First-principles data

RbKAs3 (Fmmm)
functional: r²SCAN+rVV10
magnitude of e²qQ/h at the K site: 1.57 MHz
highest NQR transition frequency for K: 0.787 MHz

Hf5Zr5Sb6 (Amm2)
functional: r²SCAN
average net Bader charge per Hf atom: 0.97 e
average net Bader charge per Zr atom: 1.11 e
average net Bader charge per Sb atom: -1.73 e

La3NiGa (C2/m)
functional: r²SCAN
free-carrier plasma frequency: 2.16 eV
rms band velocity at the Fermi level: 2.21 ×10⁵ m/s
figure of merit ρ0λ: 25.7 ×10⁻¹⁶ Ω m²
plasma frequency along the direction where it is lowest: 1.97 eV
maximum Drude plasma frequency: 2.38 eV
ρ × λ (best axis): 23.3 ×10⁻¹⁶ Ω m²

Ag3Sn (I4/mmm)
functional: r²SCAN
Ag 4d contribution to N(EF) in states per eV per Ag atom: 0.057
Sn 5s contribution to N(EF) in states per eV per Sn atom: 0.090
Sn 5p contribution to N(EF) in states per eV per Sn atom: 0.64

NaAlSi2O6 jadeite
functional: r²SCAN
CBM effective mass: 0.45 m_e

Ir6GaAl5 (Cmmm)
functional: r²SCAN
formation enthalpy: -0.93 eV per atom

Rb3AgPb2F9 (P-3m1)
functional: r²SCAN
Ag 4d contribution to N(EF) in states per eV per Ag atom: 0.78
Pb 6s contribution to N(EF) in states per eV per Pb atom: 0.25
Pb 6p contribution to N(EF) in states per eV per Pb atom: 0.017
F 2p contribution to N(EF) in states per eV per F atom: 0.12

ordered Ag3Ga0.25Al0.75 (P4/mmm)
functional: r²SCAN
interband imaginary permittivity ε″ at 3 eV: 5.5
interband imaginary permittivity ε″ at 5 eV: 4.2

CeMg2Si2 (P4/mmm)
functional: r²SCAN
cell volume per atom: 20.9 Å³ per atom
measured: volume 20.83 Å³/atom (diffraction)

Ti3SBr7 (P3m1)
functional: r²SCAN+U+rVV10
VBM offset between the two spin channels: 1.12 eV
opposite-spin conduction band edge above the CBM: 0.72 eV

Pb3O(BO3)F (Pbcm)
functional: r²SCAN+rVV10 shifted to the HSE06 gap
index of refraction along a at a wavelength of 589 nm: 2.23
RI at 589 nm (along b): 2.18
index of refraction for c-polarized light (589 nm): 2.25

NaPTeO5 (P-1)
functional: HSE06
calculated band-gap energy: 5.09 eV
measured: band gap 3.83 eV (powder, 298 K, UV-vis-NIR diffuse reflectance)

Cu2MnCl5 (Cm)
functional: r²SCAN+U+rVV10
electron occupation of the 3d subshell per copper atom: 9.6
Cu 3d-band center vs. EF (occupied states): -1.78 eV
electron occupation of the 3d subshell per manganese atom: 5.2
Mn 3d-band center vs. EF (occupied states): -3.50 eV
electron occupation of the 3p subshell per chlorine atom: 5.6
Cl 3p-band center vs. EF (occupied states): -3.54 eV

C22H36MnN6O12 (P-1)
functional: r²SCAN+rVV10
elastic stiffness constant C24: -2.0 GPa
elastic stiffness constant C25: 1.0 GPa
elastic stiffness constant C26: 1.0 GPa
elastic stiffness constant C34: 2.5 GPa
elastic stiffness constant C35: 2.0 GPa
elastic stiffness constant C36: 0.5 GPa

LuSeCl (Pmmn)
functional: r²SCAN+rVV10
CBM effective mass: 1.00 m_e

ScFe4Sn (F-43m)
functional: r²SCAN
unscreened Drude ħω_p: 3.05 eV
lowest-energy plasmon: 15.85 eV
negative of the ratio of the real to the imaginary part of the permittivity at 633 nm: 0.05
solar absorptivity of the opaque material: 43 %
visible light transmittance of a 10 nm film: 22 %
mean ε2 over 800–2500 nm (interband only, no Drude term): 42